Computed values

crystal  space group  system  method  result  experiment
monoclinic Ga2S3  -  -  hybrid DFT (HSE06)  lattice parameter a 11.27 Å; b-axis length 6.465 Å; cell length c 7.049 Å; mass density 3.559 g/cm^3; mean nearest-neighbor separation 2.244 Å; lattice parameter β (conventional cell) 121.1 deg  a = 11.117 Å (monoclinic ordered metal-deficient zinc blende, Cc setting, powder XRD, on the paper's own axes), density = 3.7 g/cm³ (monoclinic, 298 K)
Ba2 O6 Pb1 W1  C2/m, monoclinic  -  hybrid DFT (HSE06)  lattice parameter a 10.45 Å; b-axis length 6.047 Å; cell length c 6.191 Å; mass density 7.847 g/cm^3; mean nearest-neighbor separation 2.130 Å; lattice parameter β (conventional cell) 124.5 deg  -
C2 Hf1 Si1  R3m, rhombohedral  -  DFT (r2SCAN)  lattice parameter a 3.301 Å; cell length c 66.51 Å; mass density 7.322 g/cm^3; mean nearest-neighbor separation 1.981 Å; smallest first-neighbour distance of silicon 1.877 Å; longest Si bond length in the first coordination shell 1.999 Å  -
C12H8Br2CuN4  P-1, triclinic  -  r²SCAN+D3(BJ)  lattice parameter a 7.019 Å; b-axis length 7.078 Å; cell length c 7.932 Å; mass density 2.261 g/cm^3; mean nearest-neighbor separation 1.269 Å  -
Ba2UMnS6  Fm-3m  -  DFT (PBEsol)  lattice parameter a 9.828 Å; mass density 5.318 g/cm^3; mean nearest-neighbor separation 2.623 Å  -
In3 Rh4 Sc1  R-3m, rhombohedral  -  DFT (r2SCAN)  lattice parameter a 4.534 Å; cell length c 22.10 Å; mass density 10.14 g/cm^3; mean nearest-neighbor separation 2.751 Å; smallest first-neighbour distance of indium 2.737 Å; longest In bond length in the first coordination shell 2.799 Å  -
ordered Bi2Se0.5S0.5  P-3m1, trigonal  -  r²SCAN+rVV10  lattice parameter a 4.169 Å; cell length c 23.95 Å; mass density 8.726 g/cm^3; mean nearest-neighbor separation 2.973 Å  -
Cu1 Ga1 S1 Te1  Cc, monoclinic  -2% biaxial strain in the (001) plane  hybrid DFT (HSE06)  lattice parameter a 7.913 Å; b-axis length 7.916 Å; cell length c 6.907 Å; mass density 5.405 g/cm^3; mean nearest-neighbor separation 2.376 Å; smallest first-neighbour distance of copper 2.307 Å  -
Ge3 N4 O2 Si1  P1, triclinic  +4.5% biaxial strain in the (001) plane  hybrid DFT (HSE06)  lattice parameter a 5.280 Å; b-axis length 5.669 Å; cell length c 5.331 Å; mass density 3.925 g/cm^3; mean nearest-neighbor separation 1.742 Å; smallest first-neighbour distance of nitrogen 1.746 Å  -
Cu1 Ni1 Pd1 Si3 Y3  P-6, hexagonal  +1.2% biaxial strain in the (0001) plane  DFT (r2SCAN)  lattice parameter a 7.020 Å; cell length c 3.772 Å; mass density 5.979 g/cm^3; mean nearest-neighbor separation 2.663 Å; smallest first-neighbour distance of palladium 2.788 Å; longest Pd bond length in the first coordination shell 2.858 Å  -
GaAl2P3  Cc  -2% uniaxial strain along [100]  hybrid DFT (HSE06)  lattice parameter a 6.563 Å; b-axis length 11.68 Å; cell length c 6.683 Å; mass density 2.965 g/cm^3; mean nearest-neighbor separation 2.349 Å; smallest first-neighbour distance of aluminum 2.348 Å  -
ordered Hf0.75Zr0.25O2  Amm2, orthorhombic  +1% biaxial strain in the (001) plane  DFT (r2SCAN)  lattice parameter a 3.619 Å; b-axis length 7.236 Å; cell length c 10.37 Å; mass density 9.225 g/cm^3; mean nearest-neighbor separation 2.072 Å; smallest first-neighbour distance of zirconium 2.079 Å  -
C3 N4 Ti5 Zr2  R3m, rhombohedral  -  DFT (r2SCAN)  lattice parameter a 3.111 Å; cell length c 53.10 Å; mass density 5.751 g/cm^3; mean nearest-neighbor separation 2.170 Å; smallest first-neighbour distance of zirconium 2.245 Å; longest Zr bond length in the first coordination shell 2.315 Å  -
Ir1 Ru1 Y1  Imma, orthorhombic  -1.2% biaxial strain in the (001) plane  DFT (r2SCAN)  lattice parameter a 5.100 Å; b-axis length 5.345 Å; cell length c 7.768 Å; mass density 11.99 g/cm^3; mean nearest-neighbor separation 2.752 Å; smallest first-neighbour distance of ruthenium 2.550 Å  -
okayamalite (Ca2B2SiO7)  -  -  DFT (r2SCAN)  lattice parameter a 7.114 Å; cell length c 4.818 Å; mass density 3.294 g/cm^3; mean nearest-neighbor separation 1.637 Å; smallest first-neighbour distance of boron 1.385 Å; longest B bond length in the first coordination shell 1.582 Å  a = 7.125, c = 4.818 Å (diffraction)
Ni2Se3  R-3  -0.5% biaxial strain in the (0001) plane  DFT (r2SCAN)  lattice parameter a 6.169 Å; cell length c 15.72 Å; mass density 6.811 g/cm^3; mean nearest-neighbor separation 2.402 Å; smallest first-neighbour distance of selenium 2.395 Å; longest Se bond length in the first coordination shell 2.456 Å  -